1. (101)-oriented CoLaSb$_2$ surface (P4/nmm), slab thickness = 8.0 Å: PBEsol+DMFT calculated energy band gap 0.00 eV
2. WMoS2Te2 (P21/m), Sc substituting for Mo, 1 in 4: SCAN mean density of states in a window of roughly ±0.4 eV centred on E$_F$ 0.339 states/eV per atom
3. CoRu$_5$ (R32), neutral Ru vacancy defect (Vac$_{Ru}$) (next to 2 Co and 10 Ru), 24 atoms/cell: PBEsol mean density of states in a window of roughly ±0.4 eV centred on E$_F$ 1.058 states/eV per atom, near-E$_F$ spin polarization -1.38 %
4. titanium dibromide (C2/m), 2D sheet, number of layers: 1: rev-vdW-DF2 CBM depth below vacuum 4.35 eV
5. NiYSiN, (100) thin film, thickness: approx. 7 Å, indexing: ordered cell, substitution: Cu for outermost Ni: HSE06 mean density of states in a window of roughly ±0.2 eV centred on E$_F$ 0.250 states/eV per atom, near-E$_F$ spin polarization -11.92 %, largest single-site spin moment (m$_{max}$) 0.054 μ_B
6. Al$_4$Au$_3$MgSr$_2$ (C222), Tl dopant on an Al site (Tl$_{Al}$) (site 1 of 3), 1 in every 12 substituted: r2SCAN-L (remark: doubtful: it includes the strain energy of another functional's geometry) ΔE$_{sub}$ 0.95 eV
7. AlPtCa, (10$\bar{1}$0) thin film, thickness: approx. 12 Å, indexing: ordered cell, substitution: Zr for outermost Ca: PBEsol mean density of states in a window of roughly ±0.2 eV centred on E$_F$ 0.603 states/eV per atom
8. yttrium orthovanadate (I4$_1$/amd), Cr dopant on an Y site (Cr$_{Y}$), 1 in every 8 substituted: PBEsol net μ$_{spin}$ per cell 3 μ_B, largest single-site spin moment (m$_{max}$) 2.478 μ_B
9. Zn$_3$S$_2$Te (Imm2), neutral Zn vacancy defect (Vac$_{Zn}$) (next to 3 S and 1 Te), 30 atoms/cell: vdW-DF2 (remark: doubtful) net μ$_{spin}$ per cell 0.350 μ_B, largest single-site spin moment (m$_{max}$) 0.085 μ_B
10. MgPb$_4$Se$_3$S$_2$ (P1): PBEsol formation energy from the elements -0.67 eV/atom
11. SnCuAg$_2$Se$_4$ (I$\bar{4}$2m), neutral Se-on-Sn antisite defect (Se$_{Sn}$), 32-atom simulation cell, with respect to the elemental phases: PET-OMat-S (machine-learned potential) formation energy E$_f$ 1.90 eV
12. magnesium sulfide (I$\bar{4}$3m): PET-MAD-S 1.6 (machine-learned potential) bulk modulus B 42 GPa [measured: MgS (Fm-3m): bulk modulus = 78.9 GPa (powder, high-pressure equation of state)]
13. (11$\bar{2}$0)-oriented ZnPtBa surface (P6$_3$/mmc), slab thickness = 6.6 Å: optB88-vdW vacuum work function 2.19 eV
14. Au$_3$Mg$_4$As (R$\bar{3}$m): SOGGA mean density of states in a window of roughly ±0.4 eV centred on E$_F$ 0.278 states/eV per atom
15. CaLaCo4P4 (P4/mmm), (101) surface, 7.1 Å film: PBEsol mean density of states in a window of roughly ±0.2 eV centred on E$_F$ 0.486 states/eV per atom, largest single-site spin moment (m$_{max}$) 0.000 μ_B
16. Bi$_3$Y$_4$PS$_4$ (I$\bar{4}$2m): HSE06 V/N 23.7 Å³/atom